Task: estimate the rSCAN result for Cr2AlTaSe6 (R3, No. 146).
Answer: magnetic moment 0.4 μB per atom

Q: What does LDA give for CuGe2Sn3O6 (P4mm, No. 99)?
A: The magnetic moment is 0.0 μB per atom.

Task: estimate the WC result for PdNi3 (R-3m).
Answer: magnetic moment 0.6 μB per atom
In experiments on Ni0.75Pd0.25 (alloy, Fm-3m), the saturation moment per atom is 0.59 μB.

Task: estimate the r²SCAN result for lacunar spinel Mo4AlS8 (F-43m, No. 216).
Answer: magnetic moment 0.1 μB per atom

Task: estimate the HSEsol result for Ni3TeO6 (R3, No. 146) (remark: not the ground state).
Answer: magnetic moment 0.6 μB per atom

Task: estimate the PBE+U result for CaP2Cr2O8 (R-3, No. 148).
Answer: magnetic moment 0.6 μB per atom

Q: What does PBEsol give for ZrCrN2 (P-3m1, No. 164) (on the lattice of ZrMoN2)?
A: The magnetic moment is 0.5 μB per atom.

Task: estimate the PBE result for Li2Mn3B2 (Pbam, No. 55).
Answer: magnetic moment 0.9 μB per atom

Q: What does PBE give for SrZrFe4 (F-43m)?
A: The magnetic moment is 1.2 μB per atom.

Q: What does r²SCAN give for Cu5NiF8 (R-3m, No. 166)?
A: The magnetic moment is 0.2 μB per atom.

Q: What does SCAN give for MnCoSn (P63/mmc, No. 194)?
A: The magnetic moment is 1.5 μB per atom.
Measurements on it find a saturation moment per atom of 0.7 μB (Ni2In type).

Task: estimate the optB88-vdW result for Mn3CoPdNi (P4mm, No. 99).
Answer: magnetic moment 2.2 μB per atom